First-principles data

formula & symmetry & system & functional & mean atomic volume [A^3/atom] & expt. \\
\hline
In2NAs & P-4m2 & - & PBE & 22.0 & - \\
CuO & P63mc & - & PBEsol & 11.0 & CuO (C2/c): volume 9.85 Å³/atom (diffraction) \\
NiAs-type CrTe & P63/mmc & - & vdW-DF-C09 & 22.3 & volume 21.31 Å³/atom (diffraction) \\
KLiNb2O6 (potassium lithium niobium oxide) & #155 & at 12 GPa & PBEsol & 11.0 & - \\
NbGe2 (niobium germanide) & #63 & - & PET-OMAD-S (machine-learned potential) & 16.2 & - \\
Au2PbPSb & #38 & - & PBE & 26.6 & - \\
W2MoSi6 (tungsten molybdenum silicide) & #12 & -1% biaxial strain in the (001) plane & MACE-MPA-0 (machine-learned potential) & 13.3 & - \\
Hf2Ti3N5 & Immm & - & CHGNet 0.3.0 (machine-learned potential) & 10.5 & - \\